Calculated properties

## NdMg2Ag (Fm-3m), (110) surface, slab: large
RPBE results
hydrogen adsorption energy calculated with the RPBE functional: -0.715 eV

## Rb$_2$In$_7$Bi (P$\bar{4}$m2, tetragonal)
r²SCAN+rVV10 results
average volume per atom: 31.5 Å^3/atom

## Rb$_2$SiF$_6$ (Fm$\bar{3}$m, cubic)
r²SCAN+rVV10 results
DOS effective mass of electrons m$_{de}$: 0.53 m_0
DOS effective mass m$_d$* for holes: 33.12 m_0
smallest splitting between the lowest and next conduction bands near the conduction band minimum: 2.31 eV
effective electron mass m$_n$* in the direction of lowest mass: 0.54 m_0
maximum directional electron effective mass: 0.54 m_0
abs(E$_c$↑ − E$_c$↓): 0.00 eV

## Sr5Nb4O15 (P-3c1)
hybrid DFT (HSE06) results
theoretical lowest direct bandgap: 4.42 eV
expt.: optical gap 4.04 eV (at an unstated temperature, from the onset of diffuse reflectance, on a powder)

## InSbSe (Pm, monoclinic)
optB86b-vdW results
average volume per atom: 33.3 Å^3/atom

## Cd$_2$TeSe (P$\bar{4}$m2, tetragonal), carriers: electrons
hybrid DFT (HSE06) results
minimum eigenvalue of the electron effective mass tensor at the HSE06 level: 0.11 m_0
HSE06 conduction-band effective mass in the heavy-mass direction: 0.11 m_0
assured conduction-band density of states effective mass at the HSE06 level: 0.10 m_0
n-type Fermi surface complexity factor N$_v$*K* from HSE06: 0.9
assured HSE06 conduction-band complexity factor: 0.9
smallest HSE06-calculated vertical energy difference between the electron band and the next band near the CB edge: 2.21 eV

## CaAuAs (P6$_3$/mmc, hexagonal)
DFT (r2SCAN) results
magnetic moment: 0.00 μB per atom

## Hf$_5$MoN$_6$ (C2/m, monoclinic)
DFT-PBEsol results
magnetic moment: 0.00 μB per atom

## double perovskite Sr2NiTeO6 (C2/m)
hybrid DFT (HSE06) results
theoretical lowest direct bandgap: 3.98 eV
theoretical density: 6.14 g/cm^3
formation energy ΔE$_{cp}$ relative to the most competing phases: -26 meV atom⁻¹
expt.: optical gap 3.97 eV (at room temperature, by diffuse reflectance, on a powder), density 6.15 g/cm³ (monoclinic distorted perovskite, X-ray density, X-ray diffraction)

## VCoSb (110) surface (F$\bar{4}$3m, cubic)
DFT (r2SCAN) results
surface energy per unit area: 1.24 J m⁻²

## cubic BaSnO3 (Pm-3m)
QSGW with the vertex results
fundamental gap from vertex-corrected quasiparticle self-consistent GW: 3.82 eV
E$_g$^dir (QSGW + vertex): 4.21 eV
expt.: band gap 3.1 eV (perovskite), smallest direct gap 3.5 eV (cubic perovskite, approximate)

## Ta$_2$Cr (I4/mmm, tetragonal)
r²SCAN+rVV10 results
G-modulus: 73 GPa
elastic modulus: 197 GPa

## K$_2$Ti$_2$O$_5$ (C2/m, monoclinic)
derived from HSE06, and from the study of self-trapping (r²SCAN, with the carrier's self-interaction removed), with any spin-orbit correction results
theoretical band gap (including any spin-orbit correction) minus the self-trapped electron level depth: 3.79 eV

## Nb$_4$SnC$_3$ (P6$_3$/mmc, hexagonal)
DFT-PBEsol results
theoretical density: 8.26 g/cm^3
formation energy ΔE$_{cp}$ relative to the most competing phases: 13 meV atom⁻¹
density of states at the Fermi energy: 0.42 per eV per atom

## TiS$_2$ (R3m, rhombohedral), NSP calculation
DFT (r2SCAN) results
ΔE$_f$: -1.48 eV per atom
expt.: TiS2 (P-3m1): formation enthalpy -407.1 kJ/mol (298 K)

## Zr$_5$PdSb$_3$ (11$\bar{2}$0) surface (P6$_3$/mcm, hexagonal)
DFT (r2SCAN) results
work function φ: 3.72 eV